Calculated properties

Formula	Symmetry	Case	observed	Theory	Remark	Result
AuCuMgSn	F-43m	lattice parameters set to MgNiCuSn values	-	DFT-HSE06	-	frequency of the lowest Γ-point optical mode (negative values denote imaginary frequencies) 116.3 cm-1
wurtzite TeZn	-	uniaxial strain ε = -0.75% along [11-20]	TeZn (P63mc): band gap = 2.3 eV (nanostructure, micro-photoluminescence of single nanowires at room temperature)	DFT-PBEsol	-	calculated bandgap 1.24 eV
Cd3Mg2Se3Te3Zn	Cm	-	-	DFT-PBEsol	-	frequency of the lowest Γ-point optical mode (negative values denote imaginary frequencies) 37.02 cm-1
CrNbWN3	P3m1	-	-	optB88-vdW	not the ground state; doubtful	volume per atom 9.9 Å³/atom
Bi5O4Y3	C2	-	-	r2SCAN+D3(BJ)-ATM	-	calculated bandgap 0.00 eV
Pt4AgTi3Cu2	Pmmm	-	-	EAM (force field)	doubtful: the cell and its end members may not have kept one structure	mixing energy relative to Pt4AgCu5 and Pt4AgTi5 in the Pmmm structure -45.97 meV atom⁻¹
Pb4S2SeTe	I-4m2	-	-	DFT-r2SCAN	-	electron effective mass m* 0.17 m_e
CaCsP	P4/nmm	-	-	optB88-vdW	-	volume per atom 34.3 Å³/atom